First-principles data

formula; symmetry; system; theory; remark; result; experiment
Ba3NiO4; R-3c; -; HSE06 hybrid DFT; -; "theoretical widest band gap in the vicinity of the Fermi level 3.536 eV; theoretical E_LUMO − E_HOMO 3.536 eV; largest on-site spin moment 1.509 μ_B"; -
orthorhombic K2SiAs2; Ibam; Ga dopant on a Si site (GaSi), 1 in 10; HSE06 hybrid DFT; -; "theoretical widest band gap in the vicinity of the Fermi level 1.693 eV; theoretical E_LUMO − E_HOMO 0.000 eV"; -
monoclinic Rb5H3Cl2; C2/m; neutral missing H atom (VH) (6-fold site), 30-atom cell; DFT (PBEsol); -; "theoretical widest band gap in the vicinity of the Fermi level 1.992 eV; theoretical E_LUMO − E_HOMO 0.686 eV"; -
monoclinic lanthanum orthotantalate; P2_1/c; C dopant on an O site (CO) (site 3 of 4), 6.25% C; mBJ; -; "theoretical widest band gap in the vicinity of the Fermi level 2.764 eV; theoretical E_LUMO − E_HOMO 2.764 eV"; -
wolframite-type scandium orthoniobate; -; La dopant on a Sc site (LaSc), 1 in 4; DD-RSH-CAM; -; "theoretical widest band gap in the vicinity of the Fermi level 6.151 eV; theoretical E_LUMO − E_HOMO 6.151 eV"; undoped ScNbO4 (monoclinic wolframite-type, P2/c): band gap = 4.8 eV (powder, UV-vis diffuse reflectance)
monoclinic calcium lanthanum ruthenium oxide CaLa2RuO6; P2_1/c; Sn dopant on a Ca site (SnCa), 1 in 4; r2SCAN+D3(BJ)-ATM; -; "theoretical widest band gap in the vicinity of the Fermi level 0.221 eV; theoretical E_LUMO − E_HOMO 0.221 eV"; -
rhombohedral lanthanum aluminum oxide; -; Ru dopant on an Al site (RuAl), 12.5% Ru; HSE06 hybrid DFT; doubtful; theoretical widest band gap in the vicinity of the Fermi level 2.182 eV; undoped LaAlO3 (perovskite, R-3c): band gap = 5.6 eV
Ta2GeO6; Cc; Se substituting for O (site 4 of 6), 1 in 24; DD-PBE0; -; "theoretical widest band gap in the vicinity of the Fermi level 3.233 eV; theoretical E_LUMO − E_HOMO 3.233 eV"; -
monoclinic palladium silver oxide PdAgO2; P2/m; neutral missing Pd atom (VPd) (6-fold site), 24-atom cell; mBEEF; -; "theoretical widest band gap in the vicinity of the Fermi level 0.592 eV; theoretical E_LUMO − E_HOMO 0.000 eV"; -
Zr2Sn2S7Se; Pm; -; HLE16; -; "theoretical widest band gap in the vicinity of the Fermi level 0.482 eV; theoretical E_LUMO − E_HOMO 0.482 eV"; -
Cd2Zn4SeTe5; #1; B atom occupying a Zn lattice site (site 1 of 4), 1-in-8 replacement; r2SCAN meta-GGA; -; "theoretical widest band gap in the vicinity of the Fermi level 0.848 eV; theoretical E_LUMO − E_HOMO 0.000 eV"; -
LaCuO3; Ama2; -; HSE06 hybrid DFT; -; "theoretical widest band gap in the vicinity of the Fermi level 2.472 eV; theoretical E_LUMO − E_HOMO 2.472 eV"; -